Within r2SCAN-L, CdCa3O (Pm-3m, cubic) is found to have a density of states within about 0.2 eV of the Fermi level of 0.555 states/eV per atom. Mg2LaAs2 (P-3m1) (+1.5% biaxial strain in the (0001) plane) was studied in hybrid DFT (HSE06), where its density of states within about 0.2 eV of the Fermi level equals 0.295 states/eV per atom. NbLi2F6 (P-31m, trigonal) was studied in r2SCAN+D3(BJ), where its density of states within about 0.2 eV of the Fermi level equals 1.465 states/eV per atom. Within WC, Cu3CoPtNi (P4mm) is found to have a density of states within about 0.2 eV of the Fermi level of 1.032 states/eV per atom, a spin polarisation near the Fermi level of -57.42 % and a largest spin moment on one atom of 1.711 μB. Within AM05, Ni3PtCo2 (P3m1, trigonal) ((0001)-plane biaxial strain: -1.2%) is found to have a density of states within about 0.2 eV of the Fermi level of 1.212 states/eV per atom, a spin polarisation near the Fermi level of -71.77 % and a largest spin moment on one atom of 1.735 μB. Within mBEEF, NbTaAl (P63/mmc) is found to have a density of states within about 0.2 eV of the Fermi level of 0.654 states/eV per atom. Within DFT (r2SCAN), TiW2O6 (P-6m2, hexagonal) is found to have a density of states within about 0.2 eV of the Fermi level of 0.196 states/eV per atom. Ni2PtCoSi4 (Pm, monoclinic) (uniaxial [100] strain of -2%) was studied in MS2, where its density of states within about 0.2 eV of the Fermi level equals 0.261 states/eV per atom. Cu3CaO4 (Cmmm, orthorhombic) (uniaxial [010] strain of -1.5%) was studied in WC, where its density of states within about 0.2 eV of the Fermi level equals 0.376 states/eV per atom and its largest spin moment on one atom equals 0.000 μB. Within WC, Co5FeGe2 (I4/mmm, tetragonal) is found to have a density of states within about 0.2 eV of the Fermi level of 1.075 states/eV per atom, a spin polarisation near the Fermi level of -55.38 % and a largest spin moment on one atom of 2.734 μB. Within r2SCAN+rVV10, Mn2B (I4/mcm, tetragonal) ((001)-plane biaxial strain: -1.5%) is found to have a density of states within about 0.2 eV of the Fermi level of 0.835 states/eV per atom. Within DFT (PBEsol), Fe3RhTa4 (P4/mmm, tetragonal) is found to have a density of states within about 0.2 eV of the Fermi level of 0.902 states/eV per atom, a spin polarisation near the Fermi level of 37.90 % and a largest spin moment on one atom of 1.340 μB. Na6BaAs (R-3m, rhombohedral) was studied in DFT (r2SCAN), where its density of states within about 0.2 eV of the Fermi level equals 0.472 states/eV per atom. Within r2SCAN+SOC, GaInHf4C2 (R-3m, rhombohedral) is found to have a density of states within about 0.2 eV of the Fermi level of 0.242 states/eV per atom. Ag2Ta5W (P-4m2, tetragonal) was studied in rMS-RPBEl, where its density of states within about 0.2 eV of the Fermi level equals 1.389 states/eV per atom. Within DFT (PBEsol), A15 AuTa3 ((111)-plane biaxial strain: -2%) is found to have a density of states within about 0.2 eV of the Fermi level of 1.359 states/eV per atom, an energy relative to the unstrained cell of 8.592 meV/atom and a mean in-plane stress, positive in tension of -4.498 GPa. Ni2PdTiGe2 (P4mm, tetragonal) was studied in optB86b-vdW, where its density of states within about 0.2 eV of the Fermi level equals 1.091 states/eV per atom, its spin polarisation near the Fermi level equals -2.09 % and its largest spin moment on one atom equals 0.055 μB. AlLiPdSc (F-43m, cubic) (using the ScNiLiAl cell parameters) was studied in MS2, where its density of states within about 0.2 eV of the Fermi level equals 0.729 states/eV per atom and its mean Fermi velocity equals 3.284 10⁵ m/s. Within DFT (LDA), Cu4AuRu (Pmmm, orthorhombic) is found to have a density of states within about 0.2 eV of the Fermi level of 0.638 states/eV per atom. Within DFT (PBEsol), L12 Pd3Ti (Pm-3m, cubic) (+2.4% biaxial (111) strain at constant perpendicular cell length) (remark: doubtful: the average over energy may be far from the value at the Fermi level itself, and can even change the other way) is found to have a density of states within about 0.2 eV of the Fermi level of 0.652 states/eV per atom and a mean Fermi velocity of 1.911 10⁵ m/s. Within vdW-DF-C09, CuMnO2 (R-3m) is found to have a density of states within about 0.2 eV of the Fermi level of 0.438 states/eV per atom, a mean Fermi velocity of 1.954 10⁵ m/s, a spin polarisation near the Fermi level of 98.02 % and a largest spin moment on one atom of 3.735 μB. When CuMnO2 (triclinic, magnetically ordered, P-1) is measured, the ordered moment is 3.05 μB (powder, for Mn, earlier neutron diffraction). CoRu7 (Fm-3m, cubic) was studied in DFT (LDA), where its density of states within about 0.2 eV of the Fermi level equals 1.025 states/eV per atom. Nb2Mo5 (I4/mmm) (-0.8% uniaxial strain along [110]) was studied in DFT (r2SCAN), where its density of states within about 0.2 eV of the Fermi level equals 0.507 states/eV per atom, its energy relative to the unstrained cell equals 0.731 meV/atom and its uniaxial stress, positive in tension equals -1.930 GPa. Within rVV10, VHfS4 (P-3m1, trigonal) is found to have a density of states within about 0.2 eV of the Fermi level of 0.326 states/eV per atom, a spin polarisation near the Fermi level of 90.71 %, a largest spin moment on one atom of 1.131 μB, a magnetocrystalline anisotropy (positive for an easy axis) of -0.008 meV/atom, a magnetocrystalline anisotropy per volume (positive for an easy axis) of -0.066 MJ/m³ and an orbital moment of the most magnetic element of -0.014 μB. Within DFT (PBEsol), Sn2CuAg2Ni3 (Pm, monoclinic) is found to have a density of states within about 0.2 eV of the Fermi level of 0.527 states/eV per atom. L10 RhV ([110], [001] shear strain component = +3.38%) was studied in GW (G0W0 from PBEsol), where its density of states within about 0.2 eV of the Fermi level equals 1.034 states/eV per atom and its mean Fermi velocity equals 4.354 10⁵ m/s. Ta2MoSe4 (C2/m, monoclinic) was studied in BEEF-vdW, where its density of states within about 0.2 eV of the Fermi level equals 0.560 states/eV per atom. Within BLYP, BiSc5Te4 (Immm, orthorhombic) is found to have a density of states within about 0.2 eV of the Fermi level of 0.877 states/eV per atom. Al4Ni (I4/m, tetragonal) (+2.4% biaxial (001) strain at constant perpendicular cell length) was studied in hybrid DFT (HSE06), where its density of states within about 0.2 eV of the Fermi level equals 0.342 states/eV per atom, its energy relative to the unstrained cell equals 11.98 meV/atom and its mean in-plane stress, positive in tension equals 5.338 GPa. Within revTPSS, Ga5FeZr (P4/mmm, tetragonal) is found to have a density of states within about 0.2 eV of the Fermi level of 0.352 states/eV per atom. Within DFT (PBEsol), HgPbSTe (R3m, rhombohedral) (at 0.5 GPa) is found to have a density of states within about 0.2 eV of the Fermi level of 0.235 states/eV per atom. Pd2Se3 (R-3m, rhombohedral) was studied in rev-vdW-DF2, where its density of states within about 0.2 eV of the Fermi level equals 0.352 states/eV per atom.